Li2Co2(PO4)(P2O7) in Cm
functional: r2SCAN+U
magnetic moment: 0.0 Bohr magnetons per atom

chalcopyrite zinc silicon arsenide in I-42d
functional: r2SCAN+rVV10
theoretical electronic band gap: 1.4 eV
measured: band gap = 1.7 eV (chalcopyrite, 300 K, direct)

sodium hexafluoroantimonate (NaSbF6) in P312
functional: HSE06
E_f: -2.6 eV atom⁻¹
measured: NaSbF6 (Fm-3m): formation enthalpy = -2060 kJ/mol (298 K)

KHg2Cl3 in P4/nmm
functional: r2SCAN+rVV10
theoretical electronic band gap: 1.2 eV

ZnFe2CrO6 in R3
functional: r2SCAN+U
volume per atom: 10 Å3/atom

CsCoCl4 in P4/mmm
functional: r2SCAN+U+rVV10
density: 3.29 g/cm³
formation energy with respect to competing phases: 168 meV atom⁻¹
density of states at the Fermi energy: 0.28 per eV per atom

La2YP2 in I4mm
functional: r2SCAN
E_f: -1.4 eV atom⁻¹

TiNiSi-type LaPtSn in Pnma
functional: r2SCAN
volume per atom: 24 Å3/atom
measured: volume = 23.63 Å³/atom (diffraction)

Ca2In in Pnma
functional: r2SCAN
modulus of rigidity: 18 GPa
tensile modulus: 45 GPa

ditantalum silicide (Ta2Si) in Pnma
functional: PBE
E_f: -0.5 eV atom⁻¹
measured: Ta2Si (I4/mcm): formation enthalpy = -127 kJ/mol, or -0.438 eV/atom (298 K)

BiIBr3 in F222
functional: HSE06
theoretical E_g^dir: 2.22 eV

pavonite (AgBi3S5)
functional: r2SCAN
density: 6.60 g/cm³
formation energy with respect to competing phases: -3 meV atom⁻¹
E_coh: 3.10 eV atom⁻¹
measured: density = 6.8 g/cm³ (pavonite, calculated from X-ray cell)

CoRhF6 in R-3
functional: r2SCAN
theoretical E_g^dir: 0.34 eV

BaPd2Pb2 in P4/nmm
functional: r2SCAN
E_f: -0.6 eV atom⁻¹

CsMo3S6 in P-62m
functional: r2SCAN+rVV10
density: 4.26 g/cm³
E_coh: 4.74 eV atom⁻¹
density of states at the Fermi energy: 0.53 per eV per atom

Y2Tc3Os in R-3m
functional: r2SCAN
magnetic moment: 0.0 Bohr magnetons per atom

barium magnesium fluoride (BaMgF4) in I41/a
functional: r2SCAN0
theoretical electronic band gap: 10.2 eV
measured: BaMgF4 (Cmc21): optical gap = 9.5 eV (absorption onset from transmission and excitation spectra)

PbHf(PO4)2 in C2/m
functional: r2SCAN+rVV10
theoretical electronic band gap: 5.2 eV

Ba3SiO4Te in P3m1
functional: PBE
density: 4.80 g/cm³
formation energy with respect to competing phases: 124 meV atom⁻¹
E_coh: 5.39 eV atom⁻¹

BiCdO2Cl in P4mm
functional: rev-vdW-DF2
density: 6.32 g/cm³
formation energy with respect to competing phases: 18 meV atom⁻¹

CuMnFeTe3 in Imm2
functional: r2SCAN
E_f: -0.2 eV atom⁻¹

K5AgBi2 in P63/mmc
functional: r2SCAN
magnetic moment: 0.0 Bohr magnetons per atom

VPdPt in Cmcm
functional: r2SCAN
volume per atom: 14 Å3/atom

NaMnCl4 in Fdd2
functional: r2SCAN
magnetic moment: 0.7 Bohr magnetons per atom

Ba3Zr2Os2O12 in Pn-3m
functional: r2SCAN
formation energy with respect to competing phases: 27 meV atom⁻¹

V2O3F in Pc
functional: r2SCAN+U
magnetic moment: 0.5 Bohr magnetons per atom

LiLa2NbO6 in R-3
functional: r2SCAN
volume per atom: 13 Å3/atom

WSb2O6 in Pc
functional: HSE06
theoretical electronic band gap: 2.8 eV
measured: WSb2O6 (P-1): band gap = 2.38 eV (nanostructure, UV-vis absorption edge of a suspension)

cubic K2SiF6 in Fm-3m
functional: DD-r2SCANH
difference between the lowest direct and fundamental band gaps (E_dir − E_g) in DD-r2SCANH: 0.00 eV

β-lithium aluminate
functional: HSE06
theoretical electronic band gap: 6.9 eV

Na2MnH2O in R3m
functional: r2SCAN
magnetic moment: 0.0 Bohr magnetons per atom

MnIr3 in P63/mmc
functional: r2SCAN
magnetic moment: 0.0 Bohr magnetons per atom